Computed values

We ran r²SCAN on TiMnRuGe [I-4m2] (remark: metallic, and in good metals electrons carry most of the heat) and found that its bulk-to-shear modulus ratio is 2.76, its longitudinal wave speed cL is 5.54 km s⁻¹, its transverse acoustic velocity is 2.74 km s⁻¹, its vm is 3.07 km s⁻¹, its Debye temperature (ΘD) is 379 K and its theoretical minimum κL is 1.1 W/(m K).
We ran r²SCAN on BaMg2Ga4 [Immm] (remark: metallic, and in good metals electrons carry most of the heat) and found that its bulk-to-shear modulus ratio is 2.58, its longitudinal wave speed cL is 3.89 km s⁻¹, its transverse acoustic velocity is 1.97 km s⁻¹, its vm is 2.21 km s⁻¹, its Debye temperature (ΘD) is 228 K and its theoretical minimum κL is 0.52 W/(m K).
We ran r²SCAN on Y8GeAs3Se4 [R-3m] (remark: metallic, and in good metals electrons carry most of the heat) and found that its bulk-to-shear modulus ratio is 1.50, its longitudinal wave speed cL is 5.16 km s⁻¹, its transverse acoustic velocity is 3.06 km s⁻¹, its vm is 3.39 km s⁻¹, its Debye temperature (ΘD) is 348 K and its theoretical minimum κL is 0.74 W/(m K).
When Sr4MnAs4 [P42/nmc] is calculated with r²SCAN+rVV10 (remark: metallic, and in good metals electrons carry most of the heat), the bulk-to-shear modulus ratio is 1.89, the longitudinal wave speed cL is 4.19 km s⁻¹, the transverse acoustic velocity is 2.33 km s⁻¹, the vm is 2.60 km s⁻¹, the Debye temperature (ΘD) is 252 K and the theoretical minimum κL is 0.52 W/(m K).
We ran r²SCAN on Y2Au6Si3 [P-62m] (remark: metallic, and in good metals electrons carry most of the heat) and found that its bulk-to-shear modulus ratio is 3.99, its longitudinal wave speed cL is 3.67 km s⁻¹, its transverse acoustic velocity is 1.59 km s⁻¹, its vm is 1.80 km s⁻¹, its Debye temperature (ΘD) is 199 K and its theoretical minimum κL is 0.53 W/(m K).
We ran r²SCAN on Mg6Ir [Cmcm] (remark: metallic, and in good metals electrons carry most of the heat) and found that its bulk-to-shear modulus ratio is 1.96, its longitudinal wave speed cL is 4.91 km s⁻¹, its transverse acoustic velocity is 2.70 km s⁻¹, its vm is 3.01 km s⁻¹, its Debye temperature (ΘD) is 329 K and its theoretical minimum κL is 0.77 W/(m K).
When Y2Rh4Cu2B [I4/mmm] is calculated with r²SCAN (remark: metallic, and in good metals electrons carry most of the heat), the bulk-to-shear modulus ratio is 2.62, the longitudinal wave speed cL is 5.17 km s⁻¹, the transverse acoustic velocity is 2.60 km s⁻¹, the vm is 2.92 km s⁻¹, the Debye temperature (ΘD) is 354 K and the theoretical minimum κL is 0.96 W/(m K).
When MgHfZrCu [P4mm] is calculated with r²SCAN (remark: metallic, and in good metals electrons carry most of the heat), the bulk-to-shear modulus ratio is 1.59, the longitudinal wave speed cL is 4.45 km s⁻¹, the transverse acoustic velocity is 2.60 km s⁻¹, the vm is 2.89 km s⁻¹, the Debye temperature (ΘD) is 318 K and the theoretical minimum κL is 0.74 W/(m K).
We ran r²SCAN on SrMg2CrN4 [Pmn21] and found that its bulk-to-shear modulus ratio is 2.46, its longitudinal wave speed cL is 6.79 km s⁻¹, its transverse acoustic velocity is 3.48 km s⁻¹, its vm is 3.90 km s⁻¹, its Debye temperature (ΘD) is 486 K and its theoretical minimum κL is 1.3 W/(m K).
When ScAlB3 [Cmcm] is calculated with r²SCAN (remark: metallic, and in good metals electrons carry most of the heat), the bulk-to-shear modulus ratio is 1.01, the longitudinal wave speed cL is 11.2 km s⁻¹, the transverse acoustic velocity is 7.30 km s⁻¹, the vm is 8.00 km s⁻¹, the Debye temperature (ΘD) is 1109 K and the theoretical minimum κL is 3.1 W/(m K).
We ran r²SCAN+rVV10 on PbTiO3 [P21/m] and found that its bulk-to-shear modulus ratio is 2.02, its longitudinal wave speed cL is 3.73 km s⁻¹, its transverse acoustic velocity is 2.04 km s⁻¹, its vm is 2.27 km s⁻¹, its Debye temperature (ΘD) is 282 K and its theoretical minimum κL is 0.75 W/(m K). When PbTiO3 (P4mm) is measured, the Debye temperature is 337 K (polycrystal, calorimetric, specific heat).
We ran r²SCAN on Sc3Mg12Zr [P4/mmm] (remark: metallic, and in good metals electrons carry most of the heat) and found that its bulk-to-shear modulus ratio is 1.78, its longitudinal wave speed cL is 5.97 km s⁻¹, its transverse acoustic velocity is 3.38 km s⁻¹, its vm is 3.76 km s⁻¹, its Debye temperature (ΘD) is 396 K and its theoretical minimum κL is 0.89 W/(m K).
We ran r²SCAN+U on Fe4GeO8 [C2/m] and found that its bulk-to-shear modulus ratio is 2.50, its longitudinal wave speed cL is 7.28 km s⁻¹, its transverse acoustic velocity is 3.72 km s⁻¹, its vm is 4.17 km s⁻¹, its Debye temperature (ΘD) is 551 K and its theoretical minimum κL is 1.6 W/(m K).
We ran r²SCAN on La4CuZn3 [P4/mmm] (remark: metallic, and in good metals electrons carry most of the heat) and found that its bulk-to-shear modulus ratio is 2.06, its longitudinal wave speed cL is 3.58 km s⁻¹, its transverse acoustic velocity is 1.94 km s⁻¹, its vm is 2.17 km s⁻¹, its Debye temperature (ΘD) is 218 K and its theoretical minimum κL is 0.47 W/(m K).
We ran r²SCAN+U on Ba(VO)2(PO4)2 [P21/c] and found that its bulk-to-shear modulus ratio is 2.55, its longitudinal wave speed cL is 5.56 km s⁻¹, its transverse acoustic velocity is 2.82 km s⁻¹, its vm is 3.16 km s⁻¹, its Debye temperature (ΘD) is 400 K and its theoretical minimum κL is 1.1 W/(m K).
When MnTaVO6 [P-31c] is calculated with r²SCAN+U, the bulk-to-shear modulus ratio is 2.00, the longitudinal wave speed cL is 5.90 km s⁻¹, the transverse acoustic velocity is 3.23 km s⁻¹, the vm is 3.60 km s⁻¹, the Debye temperature (ΘD) is 480 K and the theoretical minimum κL is 1.4 W/(m K).